First-principles data

## Ga12Mn [Im-3, No. 204]
DFT-HSE06 results
calculated E_gap: 0.00 eV

## ZnGeO3 [Amm2, No. 38]
DFT-PBEsol results
E_form: -1.56 eV per atom

## B4N2PAs [Pmm2, No. 25]
PET-MAD-S 1.6 (machine-learned potential) results
GH: 163.1 GPa
Young's modulus E in the Hill approximation: 393.1 GPa
Voigt-Reuss-Hill Poisson ratio ν_VRH: 0.205
HV (empirical estimate): 24.62 GPa
longitudinal sound speed in the polycrystalline material: 10.48 km/s
transverse acoustic velocity vT in polycrystalline form: 6.382 km/s

## ZrSSe [P21/m, No. 11], (100) biaxial strain, ε = -1.5%
QSGW results
calculated E_gap: 1.38 eV
experiment: ZrSSe (P-3m1): band gap = 1.46 eV (single crystal, n-type, approximate)

## LaAg2Al2 [I4/mmm], +2% uniaxial strain along [110]
DFT-PBEsol results
remark: without LO-TO splitting
top zone-centre optical mode: 345 cm^-1

## RhScLiSb [F-43m, No. 216]
PET-MAD-S 1.6 (machine-learned potential) results
cell volume per atom: 16.6 Å³/atom

## Nowotny–Juza ZnLiAs, under uniaxial strain of +2% in the [110] direction
WC results
E(ε) − E(0): 2.046 meV atom⁻¹
applied uniaxial stress (σ > 0 for tension): 2.041 GPa

## GaInB2Sb4 [Amm2, No. 38]
PET-MAD-S 1.6 (machine-learned potential) results
incompressibility: 65 GPa

## AuMgSrSiGe [C2221, No. 20]
DFT-r2SCAN results
average distance between Ge and its 5 nearest neighbours: 2.669 Å

## LiZr2S4 [P2/m, No. 10]
DFT-r2SCAN results
λ: 0.506
electron MFP at room temperature: 3.120 nm

## Ti3HfP4 [Pm-3m, No. 221], fixed HfZr3P4 cell
DFT-r2SCAN results
nearest-neighbor distance averaged over all atoms: 2.637 Å
⟨d⟩ from the Ti site to its 6 NNs: 2.637 Å

## alpha-Sn, (001) biaxial strain, ε = +1.2%
MACE-MPA-0 (machine-learned potential) results
cell volume per atom: 36.1 Å³/atom
experiment: unstrained Sn (Fd-3m): volume = 34.19 Å³/atom (diffraction)

## Mn2BaNAs [I4mm, No. 107]
DFT-r2SCAN results
DOS within ~0.2 eV of EF: 0.527 states/eV per atom
spin polarisation of the electronic states near the Fermi level: 15.14 %
largest atomic spin magnetic moment: 1.807 μB

## SnMg2GeN4 [Pmn21, No. 31], under uniaxial strain of -1.5% in the [100] direction
SCAN+rVV10 results
cell volume per atom: 12.6 Å³/atom

## CsCl-type CdLa
DFT-r2SCAN results
cell volume per atom: 30.5 Å³/atom
experiment: volume = 29.66 Å³/atom (diffraction)

## LuRb2CsI6 [R3, No. 146]
PET-MAD-S 1.6+D3(BJ) (machine-learned potential) results
cell volume per atom: 50.6 Å³/atom

## chalcostibite CuSbS2 [Pnma, No. 62]
DFT-r2SCAN results
remark: without LO-TO splitting
top zone-centre optical mode: 341 cm^-1
experiment: CuSbS2 (chalcostibite, Pnma): highest zone-centre phonon = 335 cm⁻¹ (film, Raman)

## NbMo2ZrN4 [P4/mmm, No. 123], fixed ZrTi2NbN4 cell
DFT-r2SCAN results
nearest-neighbor distance averaged over all atoms: 2.169 Å
⟨d⟩ from the Mo site to its 6 NNs: 2.194 Å

## VRu2Zn [Fm-3m], at 10 GPa
DFT-r2SCAN results
remark: without LO-TO splitting
top zone-centre optical mode: 254 cm^-1

## Ta8Ag [I4/mmm]
EAM (force field) results
single-crystal elastic constant C44: 81.45 GPa
Voigt-Reuss-Hill Poisson ratio ν_VRH: 0.335
longitudinal sound speed in the polycrystalline material: 4.019 km/s
transverse acoustic velocity vT in polycrystalline form: 2.000 km/s
Debye temperature from elastic constants: 254.4 K

## InCuPdHf [F-43m, No. 216]
MS1 results
E_form: -0.52 eV per atom

## AgYScAl [F-43m]
rSCAN results
DOS within ~0.2 eV of EF: 0.655 states/eV per atom
mean Fermi velocity ⟨vF⟩: 3.338 10⁵ m/s

## NiScSi [P-62m, No. 189]
HSE12s results
calculated E_gap: 0.00 eV

## Nb4Ta4VHf [P-1, No. 2]
PET-OMAD-S (machine-learned potential) results
GH: 27.03 GPa
Young's modulus E in the Hill approximation: 76.56 GPa
frequency of the highest optical mode at Γ in the computed cell: 191.1 cm^-1
E_mix (ref. VTa2Nb2 and HfTa2Nb2, both C2/m): -1.104 meV atom⁻¹
Voigt-Reuss-Hill Poisson ratio ν_VRH: 0.416
longitudinal sound speed in the polycrystalline material: 3.870 km/s